{"compound": "Sr2FeNbO6", "space_group": "Fm-3m", "method": "DFT-PBEsol", "remark": "not the ground state", "density of states within about 0.4 eV of the Fermi level [states/eV per atom]": 0.299, "largest spin moment on one atom [μB]": 3.409}
{"compound": "Al5GaSbAs5", "space_group": "P3m1", "method": "DFT-r2SCAN", "calculated band gap [eV]": 0.58}
{"compound": "CsKPdH2", "space_group": "I4mm", "method": "DFT-r2SCAN", "energy of formation [eV per atom]": -0.29}
{"compound": "CaAl2P2", "space_group": "R-3m", "system": "on the lattice of CaAl2As2", "method": "DFT-PBEsol", "calculated band gap [eV]": 0.15}
{"compound": "RuWNbC", "space_group": "P-6m2", "method": "DFT-PBEsol", "lowest optical phonon at the zone centre (negative if imaginary) [cm⁻¹]": 52.45, "resistivity from phonons at 300 K (in the basal plane) [μΩ cm]": 29.06, "resistivity from phonons at 300 K (along c) [μΩ cm]": 51.66, "electron-phonon coupling constant λ": 0.664, "electrons' mean free path at 300 K [nm]": 3.116}
{"compound": "wurtzite CdO", "space_group": "P6_3mc", "method": "DFT-PBEsol", "energy of formation [eV per atom]": -1.02, "experimental value": "CdO (Fm-3m): formation enthalpy = -258.4 kJ/mol, or -1.339 eV/atom (298 K, Kubaschewski thermochemical tables)"}
{"compound": "Pd6NbSb", "space_group": "P4/mmm", "method": "DFT-PBEsol", "elastic constant C33 [GPa]": 280.7, "elastic constant C44 [GPa]": 93.94, "Poisson's ratio (Hill average)": 0.339, "longitudinal speed of sound in a polycrystal [km/s]": 5.018, "transverse speed of sound in a polycrystal [km/s]": 2.479, "elastic Debye temperature [K]": 332.7}
{"compound": "In2AlAs3", "space_group": "P6_322", "method": "AM05", "calculated band gap [eV]": 0.00}
{"compound": "AlSCl", "space_group": "P3m1", "method": "PET-OMAD-S+D3(BJ) (machine-learned potential)", "volume [Å³ per atom]": 22.0}
{"compound": "Al7P4Sb3", "space_group": "R3m", "method": "rev-vdW-DF2", "calculated smallest direct gap [eV]": 0.426}
{"compound": "MgAu2Hf", "space_group": "P4/mmm", "method": "DFT-r2SCAN", "density [g/cm³]": 13.43, "mean distance to the nearest neighbour [Å]": 2.876, "lattice constant a [Å]": 3.224, "lattice constant c [Å]": 7.098, "mean distance from the Mg site to its 12 nearest neighbours [Å]": 2.983}
{"compound": "Te2Se", "space_group": "R3m", "system": "(0001)-plane biaxial strain: +2.4%", "method": "rev-vdW-DF2", "volume [Å³ per atom]": 31.4}
{"compound": "chalcopyrite MgSiAs2", "space_group": "I-42d", "method": "PET-OMat-S (machine-learned potential)", "volume [Å³ per atom]": 24.1}
{"compound": "InB4P3As2", "space_group": "I-4m2", "method": "GFN1-xTB (tight binding)", "elastic constant C11 [GPa]": 240.4, "elastic constant C12 [GPa]": 29.10, "elastic constant C13 [GPa]": 73.35, "elastic constant C33 [GPa]": 252.8, "elastic constant C44 [GPa]": -343.7}
{"compound": "ordered W0.5Mo0.5Ru", "space_group": "P4/mmm", "method": "DFT-HSE06", "bulk modulus [GPa]": 326}
{"compound": "BeZn3TeS3", "space_group": "R3m", "method": "DFT-HSE06", "remark": "without LO-TO splitting", "top optical phonon [cm⁻¹]": 503}
{"compound": "AlB5P5As", "space_group": "Pm", "system": "uniaxial strain ∥ [010]: -1%", "method": "r2SCAN+SOC", "density of states within about 0.4 eV of the Fermi level [states/eV per atom]": 0.059, "energy relative to the unstrained cell [meV/atom]": 1.266, "uniaxial stress, positive in tension [GPa]": -2.866}
{"compound": "InZnSm2", "space_group": "P4/mmm", "method": "DFT-HSE06", "calculated band gap [eV]": 0.00}
{"compound": "Hf3Si2", "space_group": "P4/mbm", "system": "+1% biaxial strain in the (001) plane", "method": "HSE12s+SOC", "calculated band gap [eV]": 0.00}
{"compound": "Al2GaAs2Sb", "space_group": "Imm2", "method": "ωB97X", "calculated smallest direct gap [eV]": 6.080}
{"compound": "ZnCo4Nb3", "space_group": "R-3m", "method": "MACE-MPA-0 (machine-learned potential)", "shear modulus (Hill average) [GPa]": 22.77, "Young's modulus (Hill average) [GPa]": 65.62, "elastic constant C11 [GPa]": 251.1, "elastic constant C12 [GPa]": 190.5, "elastic constant C13 [GPa]": 129.0, "elastic constant C33 [GPa]": 269.9}
{"compound": "B4 MgSe", "system": "(10-10)-plane biaxial strain: -1.2%", "method": "DFT (LDA)", "energy relative to the unstrained cell [meV/atom]": 1.466, "mean in-plane stress, positive in tension [GPa]": -0.751}
{"compound": "ZnMgGeS4", "space_group": "I-4", "system": "uniaxial strain ∥ [110]: -1.2%", "method": "DFT-r2SCAN", "static permittivity": 7.9}
{"compound": "Al2InBAs4", "space_group": "Amm2", "method": "DFT-r2SCAN", "lowest optical phonon at the zone centre (negative if imaginary) [cm⁻¹]": 46.28, "mean lattice thermal conductivity at 300 K [W/(m K)]": 14.48, "mean lattice thermal conductivity at 300 K with a single isotope of each element [W/(m K)]": 14.54}